{"compound": "B1 ZnO", "system": "-0.5% equibiaxial strain in (001)", "method": "rigid-ion Morse (force field)", "remark": "without LO-TO splitting", "highest zone-center phonon [cm-1]": 351, "measured": "ZnO (P63mc): highest zone-centre phonon = 552 cm⁻¹ (the silent B1 mode, at 10 K, by inelastic neutron scattering, on a single crystal)"}
{"compound": "Gd₄IrIn", "space_group": "F4̄3m, No. 216", "method": "PBE+U", "volume [Å³/atom]": 27.8}
{"compound": "chalcopyrite MgSiP2", "space_group": "I-42d", "system": "+0.8% uniaxial strain along [001]", "method": "DFT-PBEsol", "remark": "doubtful", "static dielectric constant": 11.3}
{"compound": "h-ScN", "space_group": "P63/mmc", "method": "DFT-PBEsol", "density [g/cm³]": 3.709, "mean distance to the nearest neighbour [Å]": 2.134, "lattice constant a [Å]": 3.697, "lattice constant c [Å]": 4.460, "mean distance from the Sc site to its 4 nearest neighbours [Å]": 2.158, "measured": "ScN (B1, Fm-3m): density = 4.21 g/cm³"}
{"compound": "Au4Co5Sn3", "space_group": "P3m1", "method": "PW91", "density of states within about 0.4 eV of the Fermi level [states/eV per atom]": 1.032, "spin polarisation near the Fermi level [%]": -59.84, "largest spin moment on one atom [μB]": 1.637}
{"compound": "AuAgMg2", "space_group": "Fm-3m", "method": "DFT-PBEsol", "remark": "without LO-TO splitting", "highest zone-center phonon [cm-1]": 258}
{"compound": "Ag₂SbPS₄", "space_group": "C2/m, No. 12", "method": "DFT-PBEsol", "volume [Å³/atom]": 18.5}
{"compound": "SC16 CuBr", "method": "hybrid DFT (HSE06)", "computed band gap [eV]": 1.77, "measured": "CuBr (zincblende, F-43m): band gap = 3.0 eV (direct, approximate)"}
{"compound": "TiMo", "space_group": "Pm3̄m, No. 221", "method": "DFT-PBEsol", "bulk modulus [GPa]": 186}
{"compound": "InGaSe2Te", "space_group": "R3m", "system": "at 3 GPa", "method": "PBE+D3(BJ)", "lattice constant a [Å]": 3.915, "lattice constant c [Å]": 26.14, "density [g/cm³]": 6.749, "mean distance to the nearest neighbour [Å]": 2.695, "shortest distance from In to its first shell of neighbours [Å]": 2.666, "longest distance from In to its first shell of neighbours [Å]": 2.863}
{"compound": "MgCd₄ZnS₆", "space_group": "P3m1, No. 156", "system": "-2.4% equibiaxial strain in (101̄0)", "method": "HSE06@PBE", "computed smallest direct gap [eV]": 2.323}
{"compound": "ScBiO₄", "space_group": "I4̄, No. 82", "method": "DFT (r2SCAN)", "computed band gap [eV]": 2.78}
{"compound": "ScGaO3", "space_group": "Pnma", "method": "r2SCAN+rVV10", "electron effective mass [m_e]": 0.73}
{"compound": "In₃Ag₅O₄", "space_group": "C2/m, No. 12", "system": "at 3 GPa", "method": "DFT-PBEsol", "longest distance from O to its first shell of neighbours [Å]": 2.202, "change in volume [%]": -4.385}
{"compound": "Rh₂Co₄Ni", "space_group": "Imm2, No. 44", "system": "-0.8% equibiaxial strain in (100)", "method": "DFT-PBE", "lattice constant a [Å]": 2.609, "lattice constant b [Å]": 3.561, "lattice constant c [Å]": 17.86, "density [g/cm³]": 10.01, "mean distance to the nearest neighbour [Å]": 2.449, "shortest distance from Ni to its first shell of neighbours [Å]": 2.427}
{"compound": "Ba2TaIrO6", "space_group": "P4/mmm", "method": "MACE-MPA-0 (machine-learned potential)", "volume [Å³/atom]": 14.1}
{"compound": "Mg₂InN", "space_group": "Cmcm, No. 63", "method": "DFT (LDA)", "volume [Å³/atom]": 16.4}
{"compound": "alpha-PbO2-type SnO₂", "method": "DFT-PBEsol", "remark": "doubtful", "mean electronic relative permittivity": 4.783, "long-wavelength refractive index (mean over directions)": 2.187, "measured": "SnO2 (rutile, P42/mnm): electronic permittivity = 4; SnO2 (tetragonal, P42/mnm): refractive index = 1.997 (293 K)"}
{"compound": "Ge4OS3", "space_group": "Pm", "system": "-1.6% uniaxial strain along [010]", "method": "rev-vdW-DF2", "energy relative to the unstrained cell [meV/atom]": 1.150, "uniaxial stress, positive in tension [GPa]": -1.192}
{"compound": "Bi3Sb3SeS2Te6", "system": "sheet, -1.6% biaxial strain in its plane", "method": "DFT-PBEsol", "remark": "doubtful", "electron affinity [eV]": 3.93}
{"compound": "HgZnSeTe", "space_group": "R3m", "system": "+1.2% biaxial strain in the (0001) plane", "method": "DFT-PBE", "strain normal to the (0001) plane [%]": -0.792}
{"compound": "MgZnSe2", "space_group": "P3m1", "method": "DFT-PBEsol", "remark": "without LO-TO splitting", "highest zone-center phonon [cm-1]": 320}
{"compound": "WAs", "space_group": "P6₃mc, No. 186", "method": "DFT (r2SCAN)", "density of states within about 0.2 eV of the Fermi level [states/eV per atom]": 0.890}
{"compound": "1T-HfSe₂", "space_group": "P3̄m1, No. 164", "method": "optB88-vdW", "bulk modulus [GPa]": 34}
{"compound": "HfNbB₄", "space_group": "P6/mmm, No. 191", "method": "DFT (r2SCAN)", "bulk modulus [GPa]": 276}
{"compound": "Mn₂NiAu", "space_group": "P4/mmm, No. 123", "method": "rSCAN", "magnetic moment [μB/atom]": 2.26}
{"compound": "Ge₂HfSiN₄O₂", "space_group": "P1, No. 1", "method": "GLLB-SC", "electron effective mass [m_e]": 0.44}
{"compound": "YSc₂InN₄", "space_group": "I4̄m2, No. 119", "system": "-0.75% equibiaxial strain in (001)", "method": "DFT-PBEsol", "energy relative to the unstrained cell [meV/atom]": 1.652, "mean in-plane stress, positive in tension [GPa]": -2.926}
{"compound": "K₅CuS₃", "space_group": "P6̄2m, No. 189", "method": "DFT-PBE", "formation energy [eV/atom]": -0.83}
{"compound": "K₅AuAs₂", "space_group": "P6₃/mmc, No. 194", "system": "+1.6% equibiaxial strain in (101̄0)", "method": "PBE+D4", "computed smallest direct gap [eV]": 0.367}
{"compound": "ScGaZnO₄", "space_group": "R3m, No. 160", "system": "in the unit cell of InGaZnO₄", "method": "DFT-PBEsol", "electron effective mass [m_e]": 0.32}
{"compound": "CoAuC₂Se₂", "space_group": "Pc, No. 7", "system": "-0.5% equibiaxial strain in (001)", "method": "DFT-PBE", "energy relative to the unstrained cell [meV/atom]": 0.485, "mean in-plane stress, positive in tension [GPa]": -1.148}